Simulation summary

Task: estimate the r²SCAN result for LiAgSc<sub>2</sub>Se<sub>4</sub> (I-4).
Answer: mean atomic volume 27.0 Å³ per atom

Q: What does MACE-MPA-0 (machine-learned potential) give for Pb<sub>3</sub>Be<sub>2</sub>S<sub>5</sub> (I4/mmm) (remark: doubtful: it relaxed to a cell whose proportions differ from the given one's by over 8%)?
A: The mean atomic volume is 24.6 Å³ per atom.

Task: estimate the BEEF-vdW result for HgZn<sub>4</sub>S<sub>2</sub>Te<sub>3</sub> (R3m) (biaxially strained by -1% in the (0001) plane).
Answer: mean atomic volume 27.2 Å³ per atom

Measurements on NaNbS2 (P63/mmc) find a volume of 17.81 Å³/atom (diffraction).
Task: estimate the GGA-PBEsol result for NaNbS<sub>2</sub> (P-6m2).
Answer: mean atomic volume 17.6 Å³ per atom

Task: estimate the r²SCAN result for Y<sub>4</sub>Hf<sub>3</sub>Ge<sub>3</sub>O<sub>18</sub> (Cm).
Answer: mean atomic volume 12.5 Å³ per atom

Task: estimate the SG4 result for CaYPTe (R3m).
Answer: mean atomic volume 26.2 Å³ per atom

Task: estimate the LDA result for CrMoO<sub>6</sub> (P4/mmm) (at p = 5 GPa).
Answer: mean atomic volume 12.2 Å³ per atom

Measurements on C18H10Cl2 (P-1) at ambient pressure find a volume of 10.80 Å³/atom (293 K, diffraction).
Q: What does HSE06+D3(BJ) give for C<sub>18</sub>H<sub>10</sub>Cl<sub>2</sub> (P-1) (at p = 6 GPa) (remark: doubtful: the cell isn't fully relaxed)?
A: The mean atomic volume is 8.3 Å³ per atom.

Task: estimate the GGA-PBEsol result for ordered HgSe<sub>0.125</sub>Te<sub>0.875</sub> (R3m).
Answer: mean atomic volume 33.9 Å³ per atom

Q: What does r²SCAN give for sigma-Ta2Al (P42/mnm) (-0.5% uniaxial strain along [100])?
A: The mean atomic volume is 16.9 Å³ per atom.

Task: estimate the PET-MAD-S 1.6 (machine-learned potential) result for LaPtGa<sub>2</sub> (Cmcm).
Answer: mean atomic volume 21.5 Å³ per atom

Task: estimate the MS0 result for Sc<sub>2</sub>RePt<sub>3</sub>Si<sub>4</sub> (P-4m2).
Answer: mean atomic volume 16.2 Å³ per atom